Computed values

Na2TaNbO6 [R3] / HSE06@PBE / theoretical energy band gap 4.51 eV
In2CO3 [P63/mcm] / DFT (PBEsol) / mean density of states in a window of roughly ±0.4 eV centred on EF 0.079 states/eV per atom
half-Heusler ScNiSb / DFT (PBE) / unit-cell parameter a 6.120 angstrom / density 6.531 g/cm3 / mean nearest-neighbour (NN) spacing 2.650 angstrom [measured: a = 6.065 Å (MgAgAs type (half-Heusler))]
GaS [P63/mmc], started as NiAs type / DFT-LDA / volume 17.2 Å^3/atom
cubic BaSnO3 [Pm-3m], -0.5% uniaxial strain along [111] / rigid-ion Morse (force field) / ΔE vs. the undeformed cell 0.266 meV atom⁻¹ / uniaxial stress σ (positive in tension) -1.213 GPa
HfNi2Si2 [I4/mmm], +1.6% biaxial strain in the (001) plane / DFT (PBE) / volume 13.9 Å^3/atom
Fe3Rh20B6 [Fm-3m] / DFT (PBE) / largest local spin magnetic moment μ_spin 3.310 μ_B
Rb4TiPtBr12 [P-3m1] / PET-MAD-S 1.6+D3(BJ) (machine-learned potential) / volume 31.3 Å^3/atom
zinc-blende CdTe [F-43m], -0.5% biaxial strain in the (110) plane / DFT (PBEsol) (remark: without LO-TO splitting) / top zone-centre optical mode 143 cm^-1 [measured: unstrained CdTe (F-43m): highest zone-centre phonon 141 cm⁻¹ (Raman scattering)]
GaAlAs2 [P3m1] / SCAN / theoretical energy band gap 1.01 eV
BaPbZr2O6 [Pmm2] / WC / theoretical Eg (direct) 3.530 eV
BaN2 [C2/c] / PBE+D4 / mean density of states in a window of roughly ±0.2 eV centred on EF 0.501 states/eV per atom
PtNiGe2 [Pmn21], +2% uniaxial strain along [001] / PET-OMat-S (machine-learned potential) / volume 15.6 Å^3/atom
SnBi2Te4 [I-4m2], at 4 GPa / DFT-LDA / volume 31.2 Å^3/atom
PdBr2 [R-3m] / r2SCAN meta-GGA / theoretical energy band gap 0.00 eV
rock-salt InN [Fm-3m], +1.5% shear strain between [110] and [001] / GFN1-xTB (tight binding) / ΔE vs. the undeformed cell 0.502 meV atom⁻¹ / τ_shear 0.753 GPa
ErCuAs2 [P4/nmm] / MACE-MPA-0 (machine-learned potential) (remark: not the ground state) / volume 18.5 Å^3/atom [measured: volume 18.30 Å³/atom (293 K, diffraction)]
inverse spinel MgGa2O4 [Imma] / DFT (PBEsol) / density 5.328 g/cm3 / mean nearest-neighbour (NN) spacing 1.911 angstrom / unit-cell parameter a 5.821 angstrom / lattice parameter b 5.910 angstrom / unit-cell edge length c 8.253 angstrom / minimum distance from Ga to any other atom 1.857 angstrom [measured: MgGa2O4 (spinel, Fd-3m): density 5.298 g/cm³ (X-ray density)]
La4Y2O9 [C2/m], -2.25% biaxial strain in the (001) plane, other dimensions held / DFT (PBEsol) / hole conductivity effective mass (directional harmonic mean) 1.516 m0 / ΔE vs. the undeformed cell 16.52 meV atom⁻¹ / average in-plane stress (tensile positive) -7.879 GPa
ZrN [P63/mmc], -1.5% biaxial strain in the (0001) plane / PET-OMAD-S (machine-learned potential) / lowest q = 0 optical phonon frequency ν_opt (minus sign if imaginary) 181.0 cm^-1
NaLaSn2O6 [P4/mmm] / r2SCAN meta-GGA / theoretical energy band gap 2.47 eV
PdTe2, atomically thin sheet, +1% biaxial strain in its plane / r2SCAN meta-GGA (remark: doubtful) / effective mass of electrons 0.53 m0
Ga2Al2SbAs3 [R3m], +4.5% biaxial strain in the (11-20) plane / GFN1-xTB (tight binding) / ΔE vs. the undeformed cell 31.94 meV atom⁻¹ / average in-plane stress (tensile positive) 4.621 GPa
InI [Cmcm], +1.6% uniaxial strain along [010], other dimensions held / r2SCAN meta-GGA / effective mass of electrons 0.26 m0
W4S3Se5 [P3m1], P3m1 order with 10% unlike pairs / PBE+D3(BJ) / ΔE relative to the P3m1 ordered structure (30% unlike pairs) 3.412 meV atom⁻¹
TaNb3N4 [C2], +0.75% shear strain between [100] and [001] / DFT (PBE) (remark: doubtful: the k-points may have missed a band edge, or a crossing of bands) / effective mass of electrons 0.49 m0
W3AlC2 [P63/mmc] / PET-OMat-S (machine-learned potential) / Hill shear modulus 100.6 GPa / Young's modulus (Voigt–Reuss–Hill average) 263.5 GPa / stiffness matrix element C11 356.5 GPa / stiffness matrix element C12 140.1 GPa / stiffness matrix element C13 190.9 GPa / stiffness matrix element C33 325.6 GPa
Tl2SbBi [P4/mmm], at 6 GPa / vdW-DF2 (remark: without LO-TO splitting) / top zone-centre optical mode 83 cm^-1
GeSn4S2Te3 [I4mm], at 1 GPa / DFT (PBEsol) / volume 26.9 Å^3/atom
TiBiAl2O6 [R3] / RPBE / largest local spin magnetic moment μ_spin 0.748 μ_B
WMoN2 [Amm2] / DFT (PBE) / mean density of states in a window of roughly ±0.4 eV centred on EF 0.544 states/eV per atom / ΔE relative to the P-6m2 ordered structure (25% unlike pairs) 3.303 meV atom⁻¹
Ru7Pt3 [Amm2], -1.2% uniaxial strain along [001] / DFT-LDA / mean density of states in a window of roughly ±0.2 eV centred on EF 1.010 states/eV per atom